Computed values

Crystal & Symmetry & Case & experiment & Functional & Remark & Result \\
\hline
rhombohedral Nb$_2$Ti$_2$ZrN$_5$ & R3m & - & - & PET-OMat-S (machine-learned potential) & - & elastic tensor component C$_{44}$ 166.4 GPa \\
tetragonal BiInCu$_2$Au$_2$ & I4mm & - & - & MACE-MPA-0 (machine-learned potential) & - & elastic tensor component C$_{44}$ 18.50 GPa; isotropic Poisson ratio (VRH) 0.385; longitudinal acoustic velocity (polycrystalline average) 2.908 km s⁻¹; polycrystalline shear wave velocity 1.259 km s⁻¹; Debye temperature Θ$_D$ from the average sound velocity 156.8 K \\
rhombohedral Cu$_4$Mg$_3$O$_7$ & R3m & - & - & MACE-MPA-0 (machine-learned potential) & - & elastic tensor component C$_{44}$ 16.11 GPa; isotropic Poisson ratio (VRH) 0.407; longitudinal acoustic velocity (polycrystalline average) 5.927 km s⁻¹; polycrystalline shear wave velocity 2.351 km s⁻¹; Debye temperature Θ$_D$ from the average sound velocity 347.0 K \\
tetragonal TiLiO$_3$ & P4mm & - & - & MACE-MPA-0 (machine-learned potential) & - & elastic tensor component C$_{44}$ 6.07 GPa; isotropic Poisson ratio (VRH) 0.371 \\
tetragonal Sn$_8$CoY$_2$ & P4/mmm & - & - & SevenNet-0 (machine-learned potential) & - & elastic tensor component C$_{44}$ 5.91 GPa; isotropic Poisson ratio (VRH) 0.431; longitudinal acoustic velocity (polycrystalline average) 3.212 km s⁻¹; polycrystalline shear wave velocity 1.116 km s⁻¹; Debye temperature Θ$_D$ from the average sound velocity 130.0 K \\
Li2HfN2 & P-3m1 & - & - & MACE-MPA-0 (machine-learned potential) & - & elastic tensor component C$_{44}$ 115.5 GPa; isotropic Poisson ratio (VRH) 0.171; longitudinal acoustic velocity (polycrystalline average) 6.607 km s⁻¹; polycrystalline shear wave velocity 4.164 km s⁻¹; Debye temperature Θ$_D$ from the average sound velocity 633.4 K \\
Al3PAs2 & P3m1 & - & - & GFN1-xTB (tight binding) & - & elastic tensor component C$_{44}$ 26.39 GPa \\
tetragonal Sc$_4$AlN$_5$ & I4/m & - & - & PET-OMat-S (machine-learned potential) & - & elastic tensor component C$_{44}$ 164.7 GPa; isotropic Poisson ratio (VRH) 0.207; longitudinal acoustic velocity (polycrystalline average) 9.733 km s⁻¹; polycrystalline shear wave velocity 5.917 km s⁻¹; Debye temperature Θ$_D$ from the average sound velocity 875.1 K \\
tetragonal CuNaSe & P4/nmm & - & - & PBEsol & - & elastic tensor component C$_{44}$ 21.67 GPa; isotropic Poisson ratio (VRH) 0.288; longitudinal acoustic velocity (polycrystalline average) 3.904 km s⁻¹; polycrystalline shear wave velocity 2.129 km s⁻¹; Debye temperature Θ$_D$ from the average sound velocity 267.8 K \\
rock salt LaS & - & - & Debye temperature = 276 K (calorimetric, low-temperature specific heat) & PBEsol & - & elastic tensor component C$_{44}$ 23.22 GPa; isotropic Poisson ratio (VRH) 0.292; longitudinal acoustic velocity (polycrystalline average) 5.057 km s⁻¹; polycrystalline shear wave velocity 2.740 km s⁻¹; Debye temperature Θ$_D$ from the average sound velocity 313.7 K \\
AlB12C2 & R-3m & - & - & PET-OMAD-S (machine-learned potential) & - & elastic tensor component C$_{44}$ 137.9 GPa; isotropic Poisson ratio (VRH) 0.150; longitudinal acoustic velocity (polycrystalline average) 12.81 km s⁻¹; polycrystalline shear wave velocity 8.216 km s⁻¹; Debye temperature Θ$_D$ from the average sound velocity 1362 K \\
KYS2 & R-3m & on the lattice of KBiS2 & - & MACE-MPA-0+D3(BJ) (machine-learned potential) & - & elastic tensor component C$_{44}$ 24.12 GPa; isotropic Poisson ratio (VRH) 0.205; longitudinal acoustic velocity (polycrystalline average) 4.836 km s⁻¹; polycrystalline shear wave velocity 2.947 km s⁻¹; Debye temperature Θ$_D$ from the average sound velocity 324.5 K \\
rhombohedral HfYC$_2$ & R$\bar{3}$m & - & - & PET-MAD-S 1.6 (machine-learned potential) & - & elastic tensor component C$_{44}$ 116.0 GPa; isotropic Poisson ratio (VRH) 0.206; longitudinal acoustic velocity (polycrystalline average) 5.812 km s⁻¹; polycrystalline shear wave velocity 3.537 km s⁻¹; Debye temperature Θ$_D$ from the average sound velocity 479.4 K \\
trigonal PtCoTe$_2$ & P$\bar{3}$m1 & - & - & PET-OMat-S (machine-learned potential) & - & elastic tensor component C$_{44}$ 16.89 GPa; isotropic Poisson ratio (VRH) 0.388; longitudinal acoustic velocity (polycrystalline average) 3.600 km s⁻¹; polycrystalline shear wave velocity 1.543 km s⁻¹; Debye temperature Θ$_D$ from the average sound velocity 191.5 K \\
tetragonal PbHfSi$_2$O$_8$ & I$\bar{4}$m2 & - & - & MACE-MPA-0 (machine-learned potential) & - & elastic tensor component C$_{44}$ 71.35 GPa \\
trigonal Ga$_2$PAs & P3m1 & - & - & GFN1-xTB (tight binding) & - & elastic tensor component C$_{44}$ 27.88 GPa; isotropic Poisson ratio (VRH) 0.271; Vickers hardness predicted by an empirical model 5.155 GPa; longitudinal acoustic velocity (polycrystalline average) 4.974 km s⁻¹; polycrystalline shear wave velocity 2.788 km s⁻¹; Debye temperature Θ$_D$ from the average sound velocity 323.9 K \\
tetragonal TaK$_2$SbO$_6$ & P4/mmm & - & - & PET-MAD-S 1.6 (machine-learned potential) & - & elastic tensor component C$_{44}$ 106.8 GPa; isotropic Poisson ratio (VRH) 0.209; longitudinal acoustic velocity (polycrystalline average) 7.442 km s⁻¹; polycrystalline shear wave velocity 4.515 km s⁻¹; Debye temperature Θ$_D$ from the average sound velocity 638.0 K \\
tetragonal Zr$_2$CS$_2$ & I4/mmm & - & - & PBE+D3(BJ) & - & elastic tensor component C$_{44}$ 8.96 GPa \\
Hg2Zn6S7Se & P3m1 & - & - & Stillinger-Weber (force field) & - & elastic tensor component C$_{44}$ 23.93 GPa \\
α-Ta & - & - & C44 = 82 GPa (bcc, 300 K, adiabatic) & PBEsol & - & elastic tensor component C$_{44}$ 81.34 GPa \\
trigonal WTiC & P3m1 & - & - & SevenNet-0 (machine-learned potential) & - & elastic tensor component C$_{44}$ 74.84 GPa; isotropic Poisson ratio (VRH) 0.316; longitudinal acoustic velocity (polycrystalline average) 5.798 km s⁻¹; polycrystalline shear wave velocity 3.008 km s⁻¹; Debye temperature Θ$_D$ from the average sound velocity 426.6 K \\
rhombohedral Ga$_3$In$_2$Sb$_5$ & R3m & - & - & PET-MAD-S 1.6 (machine-learned potential) & - & elastic tensor component C$_{44}$ 21.83 GPa; isotropic Poisson ratio (VRH) 0.266; Vickers hardness predicted by an empirical model 3.765 GPa; longitudinal acoustic velocity (polycrystalline average) 3.755 km s⁻¹; polycrystalline shear wave velocity 2.120 km s⁻¹; Debye temperature Θ$_D$ from the average sound velocity 222.6 K \\
trigonal GaInAs$_2$ & P3m1 & - & - & r²SCAN & - & elastic tensor component C$_{44}$ 29.03 GPa; isotropic Poisson ratio (VRH) 0.262; Vickers hardness predicted by an empirical model 5.236 GPa; longitudinal acoustic velocity (polycrystalline average) 4.456 km s⁻¹; polycrystalline shear wave velocity 2.529 km s⁻¹; Debye temperature Θ$_D$ from the average sound velocity 284.0 K \\
rhombohedral InYTeSe & R3m & - & - & SevenNet-l3i5 (machine-learned potential) & - & elastic tensor component C$_{44}$ 9.24 GPa; isotropic Poisson ratio (VRH) 0.311; longitudinal acoustic velocity (polycrystalline average) 2.744 km s⁻¹; polycrystalline shear wave velocity 1.437 km s⁻¹; Debye temperature Θ$_D$ from the average sound velocity 149.7 K \\
tetragonal HgPtSeTe & P4/mmm & - & - & PET-OMAD-S (machine-learned potential) & - & elastic tensor component C$_{44}$ 12.18 GPa; isotropic Poisson ratio (VRH) 0.386 \\
tetragonal Th$_2$SbO$_2$I & P4mm & - & - & PBEsol & - & elastic tensor component C$_{44}$ 66.74 GPa; isotropic Poisson ratio (VRH) 0.214; longitudinal acoustic velocity (polycrystalline average) 3.951 km s⁻¹; polycrystalline shear wave velocity 2.384 km s⁻¹; Debye temperature Θ$_D$ from the average sound velocity 282.6 K \\
CaZnO2 & P3m1 & - & - & MACE-MPA-0 (machine-learned potential) & - & elastic tensor component C$_{44}$ 23.74 GPa; isotropic Poisson ratio (VRH) 0.380; longitudinal acoustic velocity (polycrystalline average) 5.671 km s⁻¹; polycrystalline shear wave velocity 2.498 km s⁻¹; Debye temperature Θ$_D$ from the average sound velocity 338.9 K \\
trigonal MoFePSb & P3m1 & - & - & MACE-MPA-0 (machine-learned potential) & - & elastic tensor component C$_{44}$ 74.58 GPa; isotropic Poisson ratio (VRH) 0.295; longitudinal acoustic velocity (polycrystalline average) 4.904 km s⁻¹; polycrystalline shear wave velocity 2.643 km s⁻¹; Debye temperature Θ$_D$ from the average sound velocity 351.3 K \\
wurtzite HgS & - & - & HgS (cinnabar, P3121): longitudinal speed of sound = 2.4 km/s, transverse speed of sound = 1.27 km/s; HgS (phase not stated): Debye temperature = 152 K (calorimetric, extrapolated to 0 K) & PBE & doubtful & elastic tensor component C$_{44}$ 12.70 GPa; isotropic Poisson ratio (VRH) 0.366; longitudinal acoustic velocity (polycrystalline average) 3.134 km s⁻¹; polycrystalline shear wave velocity 1.441 km s⁻¹; Debye temperature Θ$_D$ from the average sound velocity 161.0 K \\
MgSnN2 & R3m & - & - & PBEsol & - & elastic tensor component C$_{44}$ 43.93 GPa \\
tetragonal SnO$_2$ & P4$_2$/nmc & - & SnO2 (rutile, P42/mnm): Poisson's ratio = 0.294 (298 K, Hill average from single-crystal constants, ultrasonic pulse) & vdW-DF-cx & doubtful: the cell is unstable against strain in DFT & elastic tensor component C$_{44}$ 6.19 GPa; isotropic Poisson ratio (VRH) 0.405 \\
rhombohedral GeSe & R3m & - & - & MACE-MPA-0 (machine-learned potential) & - & elastic tensor component C$_{44}$ 16.30 GPa; isotropic Poisson ratio (VRH) 0.286; longitudinal acoustic velocity (polycrystalline average) 3.053 km s⁻¹; polycrystalline shear wave velocity 1.671 km s⁻¹; Debye temperature Θ$_D$ from the average sound velocity 193.6 K \\